Calculations on MgY2SiN4 in I-42m with PBEsol yield a mean electron mass of 0.30 electron masses.
With vdW-DF2, we obtain for PbGe3SSe3 in Cm, monoclinic (-2.25% [010] uniaxial strain) a volume of 28.6 Å³ per atom.
Calculations on Al3PtFe2 in P4/mmm, tetragonal with SOGGA yield a volume of 12.2 Å³ per atom.
Calculations on Sn2TiIn3O6 in C2/m, monoclinic (C2/m configuration, 67% heteroatomic pairs) with PBEsol yield a net moment of 0.07 μB per atom.
Calculations on Ir2FeHf3 in P4/mmm, tetragonal ((001) in-plane biaxial strain of -1.2%) with r2SCAN yield a volume of 16.6 Å³ per atom.
Calculations on rock-salt InN ((001) in-plane biaxial strain of -2.4%) with WC yield a lowest optical phonon at the zone centre (negative if imaginary) of 185.9 cm⁻¹.
With HSE06, we obtain for PtNa2S2 in Immm, orthorhombic a longest distance from Pt to its first shell of neighbours of 2.348 Å.
Calculations on Y2FeO4 in I4/mmm (at 6 GPa) with MACE-MPA-0 (machine-learned potential) yield a volume of 12.2 Å³ per atom.
With PET-MAD-S 1.6+D3(BJ) (machine-learned potential), we obtain for C11H15CuCl2N2O2 in P1 (at 2 GPa) a lowest optical phonon at the zone centre (negative if imaginary) of 53.32 cm⁻¹.
Calculations on rock-salt BeO with PBEsol yield a bulk modulus of 254 GPa. Experiment gives BeO (P63mc) a bulk modulus of 212 GPa.
With r2SCAN, we obtain for TlPd2La2 in P4/mbm, tetragonal (4.5 GPa) (remark: doubtful) a density of states within about 0.2 eV of the Fermi level of 0.494 states/eV per atom.
With rigid-ion Morse (force field), we obtain for Rh2O3(II)-type Fe2O3 in Pbcn, orthorhombic ((100) in-plane biaxial strain of -2.25%) an energy relative to the unstrained cell of 13.71 meV/atom and a mean in-plane stress, positive in tension of -10.78 GPa.
With r2SCAN, we obtain for NbSrNO2 in I4/mcm, tetragonal a transverse speed of sound in a polycrystal of 4.577 km/s and an elastic Debye temperature of 641.8 K.
Calculations on BaMg2Ge2 in I4/mmm with OFR2 yield an energy of formation of -0.54 eV per atom.
With r2SCAN+D3(BJ), we obtain for ordered PtS0.2Se1.6Te0.2 in P3m1, trigonal ((0001) in-plane biaxial strain of -1%) (remark: doubtful) a density of states within about 0.4 eV of the Fermi level of 0.247 states/eV per atom.
Calculations on NbVO5 in P4/nmm with r2SCAN yield a lattice constant a of 6.772 Å, a lattice constant c of 4.088 Å, a density of 3.965 g/cm³, a mean distance to the nearest neighbour of 1.727 Å, a shortest distance from V to its first shell of neighbours of 1.709 Å and a longest distance from V to its first shell of neighbours of 1.709 Å.
Calculations on Ni2PtGe4 in R-3m, rhombohedral ((0001) in-plane biaxial strain of -2.4%) with HSE06 yield a volume of 14.7 Å³ per atom.
With OFR2, we obtain for AsTe in Fm-3m (+0.5% uniaxial strain along [001]) a volume of 25.2 Å³ per atom.
Calculations on an ultrathin sheet of In2ZnSe4 with MACE-MPA-0 (machine-learned potential) yield a mean in-plane Young's modulus of the sheet of 65.09 N/m.
With PBEsol, we obtain for AsSeF in P63mc, hexagonal a computed band gap of 1.46 eV.
Calculations on C4H12Br4FeP in F-43m, cubic with rVV10 yield a mean electron mass of 8.15 electron masses.
With HISS, we obtain for Ti6CuRhPt4 in Pmmm a density of states within about 0.4 eV of the Fermi level of 0.675 states/eV per atom.
With r2SCAN, we obtain for KRbCu2C4 in P4/mmm an energy of formation of 0.18 eV per atom.
With LC-ωPBE, we obtain for CsGeO6Br in P312, trigonal a computed band gap of 9.07 eV.
With HSE06, we obtain for Au3AlO6 in C2/m, monoclinic a lattice constant a of 9.097 Å, a lattice constant b of 6.100 Å, a lattice constant c of 4.413 Å, a density of 9.683 g/cm³, a mean distance to the nearest neighbour of 1.928 Å and a β of the conventional cell of 90.65 °.
Calculations on 4H-SnS2 in P63mc (+2% uniaxial strain along [11-20]) with DD-r2SCANH yield a computed smallest direct gap of 2.737 eV and a median energy of the optical transitions of 6.854 eV. When unstrained SnS2 (CdI2 type (C6), P-3m1) is measured, the smallest direct gap is 2.88 eV (direct transition, optical absorption).
Calculations on Fe7Mo6 in R-3m with PBEsol (remark: doubtful) yield a density of states within about 0.4 eV of the Fermi level of 1.190 states/eV per atom, a spin polarisation near the Fermi level of -6.81 % and a largest spin moment on one atom of 1.159 μB.
Calculations on Zr3Se2Te4 in P-3m1 (-1.5% biaxial strain in the (0001) plane) with LDA yield a volume of 26.2 Å³ per atom.
Calculations on Sn2InAg9 in P-6m2, hexagonal ((0001) in-plane biaxial strain of +1.5%) with r2SCAN yield a strain normal to the (0001) plane of -1.267 %.
Calculations on Ni7Fe2 in P-62m, hexagonal ((10-10) in-plane biaxial strain of -1.2%) with EAM (force field) yield a volume of 10.8 Å³ per atom.
Calculations on Pd6CoFe in P4/mmm, tetragonal (2.5 GPa) with HSE06 yield a net moment of 0.98 μB per atom.
With HSE06, we obtain for In2Ge2O7 in P43212, tetragonal a computed band gap of 3.69 eV. In experiments on In2Ge2O7 (C2/m), the band gap is 4.43 eV.